Computed values

We ran revPBE on CSi2 (P3m1, trigonal) and found that its electronic DOS in a window of about ±0.2 eV centered on the Fermi energy is 0.199 states/eV per atom.
We ran SCAN on NaCoF4 (Cmmm, orthorhombic) and found that its magnetization M is 0.67 μ_B/atom.
When cubic BaSnO3 (Pm-3m) (-0.5% uniaxial strain along [001]) is calculated with revPBE (remark: doubtful), the orientationally averaged effective hole mass (harmonic average) is 1.038 m_0.
When Ti2WAl5 (Pmm2, orthorhombic) (-1% biaxial strain parallel to (001)) is calculated with DFT-PBE, the electronic DOS in a window of about ±0.2 eV centered on the Fermi energy is 0.582 states/eV per atom.
When ZrTaSi2 (Pmc21, orthorhombic) is calculated with DFT-PBEsol, the E_f is -0.73 eV per atom.
When WSn3S8 (Imm2, orthorhombic) is calculated with DFT (LDA), the electronic DOS in a window of about ±0.4 eV centered on the Fermi energy is 0.270 states/eV per atom.
We ran DFT (r2SCAN) on SnSiO4 (P63mc) and found that its electron band mass is 0.51 m_0.
When Cs3BiSbBr9 (P3m1, trigonal) (shear strain of +1.12% between the [11-20] and [1-100] directions) is calculated with AM05, the orientationally averaged effective hole mass (harmonic average) is 1.039 m_0.
When LiSr3SbO6 (R-3c) is calculated with r2SCAN+D3(BJ), the mean atomic volume is 13.9 Å^3/atom.
We ran DFT (LDA) on CoNi3 (P63/mmc, hexagonal) and found that its electronic DOS in a window of about ±0.2 eV centered on the Fermi energy is 1.567 states/eV per atom, its spin polarization P close to the Fermi level is -78.04 % and its largest on-site spin moment is 1.712 μB. In the lab, CoNi3 (alloy, Fm-3m) shows an ordered moment of 1.9 μB (for Co, neutron diffuse scattering).
We ran revTPSS on CuGaS2 (copper gallium sulfide) (R-3m, rhombohedral) (+3% biaxial strain parallel to (0001)) and found that its calculated band gap E_g is 0.00 eV. Measurements on unstrained CuGaS2 (I-42d) find a band gap of 2.33 eV.
When B20 NiSi (P213) is calculated with DFT-PBEsol, the theoretical density is 6.457 g/cm^3, the mean NN distance is 2.342 Å, the length of lattice vector a is 4.469 Å and the shortest Ni–X distance (X any atom) is 2.342 Å. As measured, NiSi (Pnma) has a density of 5.92 g/cm³.